r2SCAN meta-GGA run on monoclinic Ag2CO3, ε_biax = +4.5% in the (100) plane finished: average volume per atom = 13.1 Å^3/atom [measured: unstrained Ag2CO3 (P21/m): volume = 12.57 Å³/atom (diffraction)]
DFT (PBEsol) run on Pb2SnZr3O9 (P-3m1) finished: me* = 0.29 m_0
WC run on CrI2, sheet finished: net spin moment = 1.33 Bohr magnetons per atom
DFT (PBE) run on Co2GeNi2Si3 (Pm, No. 6), ε_biax = -1.5% in the (001) plane finished: cell length a = 5.177 angstrom, cell length b = 3.165 angstrom, c-axis lattice parameter = 5.931 angstrom, mass density = 6.702 g/cc, average distance from each atom to its closest neighbor = 2.278 angstrom, min. Ni–1NN distance = 2.250 angstrom
PBE+D3(BJ) run on NbSe4W (P-6m2, No. 187), ε_biax = -1.2% in the (0001) plane finished: εzz (z normal to the (0001) plane) = 0.394 %
r2SCAN+D3(BJ) run on pyrochlore Lu2O7Zr2 (Fd-3m, No. 227) (remark: without LO-TO splitting) finished: maximum zone-center phonon frequency (no LO-TO splitting) = 794 cm-1
DFT (PBE) run on ordered Ti0.8Zr0.2N (Immm, No. 71) finished: E_form = -1.67 eV per atom
DFT (PBEsol) run on perovskite F3NaZn, ε_biax = -3% in the (001) plane finished: me* = 0.48 m_0
DFT (PBE) run on Ca2HfO6Sn (Fm-3m, No. 225) finished: average volume per atom = 13.6 Å^3/atom
r2SCAN+rVV10 run on Te4Zr3 (R-3m, No. 166) (remark: doubtful: it includes the strain energy of another functional's geometry) finished: E_form = -0.75 eV per atom
HSE06@PBE run on BiISe (Pnma, No. 62), lattice fixed to that of BiSI finished: calculated lowest direct band-gap energy E_dir = 2.172 eV [measured: BiISe (Pnma): smallest direct gap = 1.39 eV (film, room-temperature photoluminescence peak)]
DFT (PBEsol) run on SnSiGe2 (R3m) finished: cell length a = 4.121 angstrom, c-axis lattice parameter = 20.27 angstrom, mass density = 4.882 g/cc, average distance from each atom to its closest neighbor = 2.464 angstrom
r2SCAN meta-GGA run on wurtzite CdS (P63mc) finished: average volume per atom = 25.5 Å^3/atom [measured: volume = 25.12 Å³/atom (diffraction)]
HSE06@PBE run on Li2NbO6Ta (R3, No. 146) finished: calculated lowest direct band-gap energy E_dir = 6.015 eV
DFT (PBEsol) run on A15-type GeV3 finished: average volume per atom = 13.0 Å^3/atom [measured: volume = 13.65 Å³/atom (diffraction)]
DFT (PBE) run on KYZr2O6 (P4/mmm) finished: mass density = 4.819 g/cc, average distance from each atom to its closest neighbor = 2.217 angstrom, cell length a = 4.106 angstrom, c-axis lattice parameter = 8.307 angstrom, Zr-site bond length averaged over the 6 nearest neighbours = 2.080 angstrom